Simulation summary

Compound	Space group	Case	Functional	Remark	Result	experiment
rhombohedral PdHf2N	R-3m	-	DFT (PBEsol)	doubtful	product of resistivity and electron mean free path along the c direction 26.62 10⁻¹⁶ Ω m²	-
orthorhombic SnHf2	Cmmm	-	PET-OMat-S (machine-learned potential)	-	minimum optical phonon frequency ω_min at the Γ point (imaginary modes negative) 85.60 1/cm	-
monoclinic GaIn3P2Sb2	C2	biaxial ε∥ = +2%, (100) plane	MN15	-	theoretical minimum direct energy gap 1.520 eV	-
hexagonal InKO2	P63/mmc	biaxial ε∥ = +2%, (11-20) plane	DFT (PBEsol)	-	energy difference ΔE with respect to the unstrained lattice 6.305 meV per atom; mean in-plane stress σ∥ (positive = tensile) 3.418 GPa	-
tetragonal AlWNbTi	P4mm	at 5 GPa	WC	-	DOS within ~0.2 eV of EF 0.552 states/eV per atom; ⟨vF⟩ 2.850 10⁵ m/s	-
orthorhombic SnYLa5SiC2	Immm	-	HSE06 hybrid DFT	-	polycrystalline transverse sound velocity 2.881 km s⁻¹; Debye characteristic temperature from elastic data 316.9 K	-
Nb3Pd	Cmmm	-	WC	doubtful: it includes the strain energy of another functional's geometry	structural energy difference relative to the Pm-3n form -21.48 meV per atom	-
RhPS	P213	-	PET-OMAD-S (machine-learned potential)	without LO-TO splitting	highest phonon wavenumber at q = 0 (without LO–TO splitting) 440 1/cm	-
orthorhombic MoWGeSi3	Amm2	-	DFT-LDA	-	mean atomic volume 13 A^3/atom	-
tetragonal Ni2InSi2	I4/mmm	-	HISS	-	theoretical bandgap 0.0 eV	-
Zr2SnPtS8	P3m1	-	r2SCAN+D3(BJ)	doubtful: two programs disagree under rVV10	directionally averaged hole effective mass (harmonic mean) 1.976 m0	-
monoclinic BiZn3I3	Pm	-	DFT (PBEsol)	-	mean atomic volume 35 A^3/atom	-
rhombohedral ZnPb4Se2Te3	R3m	-	HISS	-	mean atomic volume 31 A^3/atom	-
orthorhombic Al3MgBa	F222	-	DFT-LDA	-	DOS within ~0.4 eV of EF 0.373 states/eV per atom	-
monoclinic Ag2H6As2IBr	Pm	-	r2SCAN meta-GGA	-	minimum optical phonon frequency ω_min at the Γ point (imaginary modes negative) 16.89 1/cm; average high-frequency dielectric constant 3.869; static refractive index n(0) averaged over directions 1.967	-
tetragonal LuAsO4	I41/a	at the lattice parameters of LuVO4	r2SCAN meta-GGA	-	theoretical minimum direct energy gap 4.538 eV	-
triclinic Mo2O2IBr3	P1	-	DFT-LDA	doubtful: this method may have relaxed the cell to another structure than the given one	magnetic moment 0.0 μ_B/atom	-
hexagonal Al2ZnCuBa2	P-6m2	-	r2SCAN meta-GGA	-	ρ(300 K) 52 uOhm cm	-
rhombohedral AlBAs2	R3m	biaxial ε∥ = +1%, (0001) plane	PET-MAD-S 1.6+D3(BJ) (machine-learned potential)	-	average κL at 300 K 79.15 W/m·K; κL perpendicular to c at 300 K 76.10 W/m·K; phonon thermal conductivity along the c-axis at 300 K 85.25 W/m·K; direction-averaged lattice contribution to the thermal conductivity at 300 K with every element isotopically pure 80.01 W/m·K	-
rhombohedral Pb4GeS4Se	R3m	at the lattice parameters of Pb4SnS4Se	SevenNet-l3i5 (machine-learned potential)	without LO-TO splitting	highest phonon wavenumber at q = 0 (without LO–TO splitting) 227 1/cm	-
1T-NbSe2	P-3m1	under uniaxial strain of +0.75% in the [1-100] direction	GFN1-xTB (tight binding)	without LO-TO splitting	highest phonon wavenumber at q = 0 (without LO–TO splitting) 272 1/cm	-
InAl4Sb5	Cm	-	DFT (PBEsol)	without LO-TO splitting	highest phonon wavenumber at q = 0 (without LO–TO splitting) 314 1/cm	-
NH4At	Imm2	-1% biaxial strain in the (001) plane	PET-MAD-S 1.6 (machine-learned potential)	-	mean atomic volume 18 A^3/atom	-
hexagonal In2Sr2PAs	P-6m2	-	HSE06 hybrid DFT	-	mean atomic volume 29 A^3/atom	-
orthorhombic IrCrTe	Cmcm	-	HSE06+D3(BJ)	-	theoretical bandgap 0.0 eV	-
monoclinic Mo2ZrO8	C2/m	-	DD-r2SCANH	-	theoretical bandgap 5.4 eV	-
tetragonal Ni2Nb3	I4/mmm	at the lattice parameters of Nb3Pd2	DFT (PBEsol)	-	DOS within ~0.2 eV of EF 1.040 states/eV per atom	-
monoclinic InAlCr4B4	C2/m	-	r2SCAN meta-GGA	-	theoretical bandgap 0.0 eV	-
cubic AlCo7	Fm-3m	uniaxially strained by +1.5% along [001], zero transverse strain	PET-OMat-S (machine-learned potential)	-	energy difference ΔE with respect to the unstrained lattice 1.670 meV per atom; uniaxial stress σ (positive in tension) 3.204 GPa	-
monoclinic GaNa4I3Cl2	Cm	-	PET-MAD-S 1.6 (machine-learned potential)	-	bulk modulus K 19 GPa	-
L10 PtV	-	-	HSE12s	-	mean atomic volume 14 A^3/atom	volume 14.08 Å³/atom (diffraction)
tetragonal Al4GaAs2Sb3	I-4m2	-	DFT (PBEsol)	-	bulk modulus K 59 GPa	-